DFT results

| Crystal | Space group | System | experiment | Functional | Remark | Volume [Å³ per atom] |
|---|---|---|---|---|---|---|
| FrLuTe2 | P63/mmc | - | - | PET-MAD-S 1.6+D3(BJ) (machine-learned potential) | - | 38 |
| monoclinic Ir7NiTa4 | C2/m, #12 | (001) biaxial strain, ε = +1% | - | r2SCAN meta-GGA | - | 15 |
| rhombohedral In2Bi2STe5 | R3m, #160 | - | - | rVV10 | - | 33 |
| Mg4Zn3HgAs4 | P1 | - | - | MACE-MPA-0 (machine-learned potential) | doubtful: it relaxed to a cell whose proportions differ from the given one's by over 8% | 21 |
| orthorhombic Ru2Nb2CN2 | Imm2, #44 | - | - | HSE03 | - | 11 |
| CSi3 | Cm | - | - | DFT-LDA | - | 14 |
| cubic Co2Yb | Fd-3m, #227 | (001) biaxial strain, ε = +3% | unstrained Co2Yb (Fd-3m): volume = 15.04 Å³/atom (diffraction) | DFT-LDA | doubtful | 13 |
| monoclinic Ni6Ru3W2Mo | C2/m, #12 | - | - | r2SCAN meta-GGA | - | 12 |
| hexagonal BeLiAs | P6_3/mmc, #194 | - | BeLiAs (P4/nmm): volume = 14.57 Å³/atom (diffraction) | DFT (PBEsol) | - | 13 |
| tetragonal TiScGe | P4/nmm, #129 | - | - | PET-OMat-S (machine-learned potential) | - | 19 |
| hexagonal Cu2BaSi | P6_3/mmc, #194 | - | - | DFT (PBEsol) | - | 21 |
| monoclinic Al2In4AsPSb4 | C2, #5 | at 1 GPa | - | DFT-LDA | - | 29 |
| Mg3BN3 | P63/mmc | at 12 GPa | Mg3BN3 (P63/mmc) at ambient pressure: volume = 12.46 Å³/atom (diffraction) | SOGGA | - | 11 |
| tetragonal PtVHf2 | P4/mmm, #123 | - | - | OFR2 | - | 17 |
| monoclinic NbB | P2_1/m, #11 | - | NbB (Cmcm): volume = 11.39 Å³/atom (diffraction) | r2SCAN+SOC | - | 11 |
| VAu7 | Fm-3m | - | - | HSE06 hybrid DFT | - | 18 |